With r2SCAN+U+rVV10, we obtain for ErCrO3 (erbium orthochromite) (space group Pnma, orthorhombic) (remark: 4f levels left out) a theoretical minimum direct band gap of 3.06 eV. Measurements on it find an optical gap of 3.28 eV (from a Tauc plot for a direct gap, at an unstated temperature, by diffuse reflectance, on a powder).

With r2SCAN+rVV10, we obtain for Be2 Hg1 Se3 (space group Fdd2, orthorhombic) an enthalpy of formation of -0.7 eV per atom.

With HSE06, we obtain for CaSnF6 (space group R-3) a theoretical minimum direct band gap of 8.15 eV and a theoretical band gap in the presence of spin-orbit coupling of 8.11 eV.

With HSE06, we obtain for Ag1 Al1 Hg2 Te4 (space group I-42m, tetragonal) a theoretical Eg of 0.9 eV.

Calculations on Rh3 Sn5 Tb2 (space group Cmc2_1, orthorhombic) with r²SCAN yield a mean atomic volume of 21 A^3/atom.

With r2SCAN+rVV10, we obtain for Bi2 Nb2 O12 Pb1 Sr1 Ti1 (space group I4mm, tetragonal) an enthalpy of formation of -2.6 eV per atom.

With r²SCAN, we obtain for CaPt4Si2 (space group P42/mnm) a shear elastic modulus of 57 GPa and a Young's modulus (Y) of 154 GPa.

Calculations on the (001) surface of Mg3Hg2Se5 (space group I-4m2) with r2SCAN+rVV10 yield a surface energy of 0.3 J m⁻².